First-principles data

Ba8Zr3Sb4O24 [I4/mmm]
functional: HSE06
ρ_calc: 6.57 g/cm3
energy relative to competing phases: -21 meV per atom

MgHgTe2 [I-42d], (110) surface
functional: HSE06, as a correction to r2SCAN+rVV10
HSE06 ionisation potential (IP): 5.82 eV
HSE06 electron affinity: 4.19 eV

HfPd4In3 [I4/mmm], (114)-oriented surface
functional: r2SCAN
specific surface energy: 1.17 J m-2

Ra3Zr2O7 [I4/mmm]
functional: HSE06
theoretical energy band gap: 4.69 eV

RbNaTe5 [Cm]
functional: r2SCAN
ρ_calc: 4.59 g/cm3
energy relative to competing phases: 49 meV per atom
E_coh: 2.42 eV/atom

TaV2C [P-3m1]
functional: r2SCAN
heat of formation: -0.30 eV/atom

Zr3Zn2O [P4132], (211)-oriented surface
functional: r2SCAN
electron work function: 3.42 eV

LaSbS3 [P21/c]
functional: r2SCAN+D4
net magnetization: 0.00 μB per atom

Mn3Os2Si3 [P63/mcm]
functional: r2SCAN
max. atomic moment: 3.45 μB
net magnetization: 0.00 T
Fermi-level spin polarization magnitude: 0.00 %
lowest energy among non-FM spin configurations, referenced to FM: -21 meV per magnetic atom

FePd6Bi [Fm-3m]
functional: r2SCAN
volume per atom: 15.8 A^3/atom

NbMnB3 [Cmcm], (010)-oriented surface
functional: r2SCAN
remark: on (010), O next to Mn, H to B and Mn
r2SCAN E_act for surface dissociation of H2O (gas-phase initial state): 0.26 eV
kinetic barrier to dissociation of surface-bound H2O with the r2SCAN meta-GGA: 0.77 eV
r2SCAN transition-state energy for H2O dissociation: 0.264 eV

Ca2Pd4Al3 [Cmce]
functional: r2SCAN
volume per atom: 18.0 A^3/atom

Zr2Ti2GaC3 [P63/mmc], interstitial He
functional: r2SCAN
binding energy Eb of one inserted He atom: -2.32 eV
lattice volume expansion due to a single helium interstitial: 7.2 Å3
net spin moment change of the simulation cell after inserting one helium atom: 0.00 μB

Ni3S4 (trinickel tetrasulfide) [Fd-3m]
functional: r2SCAN
volume per atom: 14.9 A^3/atom
lab value: volume = 15.10 Å³/atom (diffraction)

CaSc2S4 [Pnma]
functional: evGW0 from r2SCAN
Eg^dir (evGW₀): 3.10 eV

PtSi64 [R-3m]
functional: r2SCANh
volume per atom: 20.0 A^3/atom

Co3Te8 [R-3], (10-11) surface
functional: r2SCAN
specific surface energy: 0.40 J m-2

NiPdSi2 [Pmn21], (011)-oriented surface, spin polarisation off
functional: r2SCAN
specific surface energy: 1.56 J m-2

Ca2CuO3 [Immm], (001) surface
functional: r2SCAN
specific surface energy: 0.92 J m-2

LaPt3Ga2 [P6/mmm], (11-21)-oriented surface
functional: r2SCAN
electron work function: 4.10 eV

calcite-type gallium borate
functional: HSE06
theoretical direct gap Eg^dir: 6.24 eV
theoretical band gap in the presence of spin-orbit coupling: 6.24 eV
ρ_calc: 4.98 g/cm3
energy relative to competing phases: -8 meV per atom

As2Se2S [C2/m]
functional: DD-RSH-CAM with spin-orbit coupling
theoretical energy band gap: 1.01 eV
lab value: As2Se2S (amorphous): optical gap = 1.62 eV (298 K, glass; edge at 15% transmission, 0.178 cm thick (absorption about 8 cm-1), optical transmission)

Sr3Cu2Sc2O5S2 [I4/mmm]
functional: r2SCAN
shear modulus: 51 GPa
modulus of elasticity: 131 GPa

CoSn2 (cobalt distannide) [I4/mcm], (100)-oriented surface
functional: r2SCAN
electron work function: 4.37 eV

Ba2(O2)F2 [C2/m]
functional: r2SCAN+rVV10
incompressibility: 71 GPa

BaMg2O3 [Immm], Na at an interstitial site (Na_i)
functional: a hydrogen-like model (on r2SCAN's band mass)
remark: a hydrogen-like estimate
donor ionisation energy (EC − ED): 0.03 eV
distance of the deepest charge transition level from the closer band edge: 0.03 eV

clinokurchatovite (CaMgB2O5)
functional: r2SCAN
ρ_calc: 3.01 g/cm3
energy relative to competing phases: -8 meV per atom
E_coh: 6.34 eV/atom

Zr3NbC4 [R-3m]
functional: r2SCAN
volume per atom: 12.6 A^3/atom

forsterite (magnesium orthosilicate), (100)-oriented surface
functional: G0W0 from r2SCAN, with the vacuum from r2SCAN
electron affinity χ of the lowest-energy surface from G_0W_0: -0.48 eV
ionisation potential of the most stable crystal face from one-shot GW: 7.93 eV

Fe8Ni [I4/mmm]
functional: PBEsol
weighted surface energy of the Wulff shape: 2.785 J m-2
equilibrium morphology flatness: 1
particle elongation (Gibbs–Wulff construction): 1.01
sphericity (Wulff construction): 0.96
E_form (5 nm NP): 0.299 eV/atom

ErNiP [P63/mmc]
functional: r2SCAN
shear modulus: 70 GPa
modulus of elasticity: 180 GPa

LuMoO4 [C2/c]
functional: HSE06
theoretical energy band gap: 1.51 eV